Computed values

* orthorhombic Sn3SiO8 in Pmm2, no. 25: PBEsol V/N 11.1 A^3/atom
* tetragonal BaSrHf2O6 in P4/mmm, no. 123, +0.8% biaxial strain parallel to (001): PBE V/N 14.8 A^3/atom
* tetragonal In2PAs in P-4m2, no. 115: LDA V/N 26.5 A^3/atom
* Ni5Pd3 in I4/mmm, -0.5% biaxial strain in the (001) plane: MEAM (force field) V/N 12.6 A^3/atom
* monoclinic Ni3Sn4 in C2/m, no. 12, uniaxially strained by +0.5% along [010]: PET-MAD-S 1.6 (machine-learned potential) V/N 17.7 A^3/atom; vs experimental value: unstrained Ni3Sn4 (C2/m): volume = 17.86 Å³/atom (diffraction)
* monoclinic Sn4S2SeTe in Pm, no. 6: r²SCAN+rVV10 V/N 27.5 A^3/atom
* tetragonal YTaO4 in P-4m2, no. 115: revTPSS V/N 11.5 A^3/atom; vs experimental value: YTaO4 (P2/c): volume = 12.21 Å³/atom (diffraction)
* hexagonal CrSi2 in P6422, no. 181, uniaxially strained by +2.4% along [0001]: r²SCAN V/N 11.7 A^3/atom; vs experimental value: unstrained CrSi2 (P6422): volume = 12.02 Å³/atom (diffraction)
* In4Ga2P3Sb3 in P3m1: PBEsol V/N 27.9 A^3/atom
* trigonal BAlAsSb in P3m1, no. 156: r²SCAN+rVV10 V/N 20.6 A^3/atom
* Si2N2O in Cmc21, +2% biaxial strain in the (001) plane: MACE-MPA-0 (machine-learned potential) V/N 12.6 A^3/atom; vs experimental value: unstrained Si2N2O (Cmc21): volume = 11.82 Å³/atom (diffraction)
* trigonal Si3CSn2 in P3m1, no. 156, +3% biaxial strain parallel to (0001): rev-vdW-DF2 V/N 22.2 A^3/atom
* tetragonal Au2ClBr in P4/mmm, no. 123: PET-OMAD-S (machine-learned potential) V/N 19.5 A^3/atom
* orthorhombic HfSi in Cmmm, no. 65: PBE V/N 17.8 A^3/atom; vs experimental value: HfSi (Pnma): volume = 16.97 Å³/atom (diffraction)
* rhombohedral KAgTa2O6 in R32, no. 155: PBE (remark: doubtful) V/N 12.7 A^3/atom
* orthorhombic BaSrHfSnO6 in Pmmm, no. 47: r²SCAN+rVV10 V/N 13.9 A^3/atom
* tetragonal SrSnO3 in P4/mbm, no. 127: PBE V/N 13.8 A^3/atom; vs experimental value: SrSnO3 (Pnma): volume = 13.13 Å³/atom (diffraction)
* orthorhombic RuNbO4 in Cmmm, no. 65, +1% biaxial strain parallel to (001): PBE V/N 11.5 A^3/atom
* trigonal RuCoNiSi6 in P3m1, no. 156: PBE V/N 13.8 A^3/atom
* CoAl2F9 in Cmcm: PBE+U V/N 13.4 A^3/atom
* orthorhombic LiGeNbO5 in Pnma, no. 62, uniaxially strained by -0.5% along [100]: PBE V/N 12.6 A^3/atom; vs experimental value: unstrained LiGeNbO5 (Pnma): volume = 12.18 Å³/atom (diffraction)
* tetragonal Zn2SSe in P-4m2, no. 115: PBE V/N 21.8 A^3/atom
* Au2Cu2In3Sn in Pmm2: r²SCAN V/N 19.5 A^3/atom
* PbGeSi14 in P-42m: r²SCAN V/N 21.3 A^3/atom
* Zr2Nb2WC5 in R-3m: PBE V/N 11.7 A^3/atom
* rhombohedral LiFe6Ge4 in R-3m, no. 166, -0.75% biaxial strain parallel to (0001): PBEsol V/N 12.2 A^3/atom; vs experimental value: unstrained LiFe6Ge4 (R-3m): volume = 13.13 Å³/atom (diffraction)
* monoclinic Ge3SiO8 in P2/m, no. 10: PBE V/N 9.3 A^3/atom
* KCuZrS3 in Cmcm: LDA V/N 19.8 A^3/atom
* pyrite-type SnO2 in Pa-3: rigid-ion Morse (force field) V/N 11.1 A^3/atom; vs experimental value: SnO2 (P42/mnm): volume = 11.91 Å³/atom (diffraction)
* La2MnAlO6 in P4/mmm, at 12 GPa: PBE V/N 10.8 A^3/atom
* tetragonal TaW2 in I4/mmm, no. 139: PBE V/N 16.7 A^3/atom
* trigonal Ga3N2As in P3m1, no. 156: PBEsol V/N 14.6 A^3/atom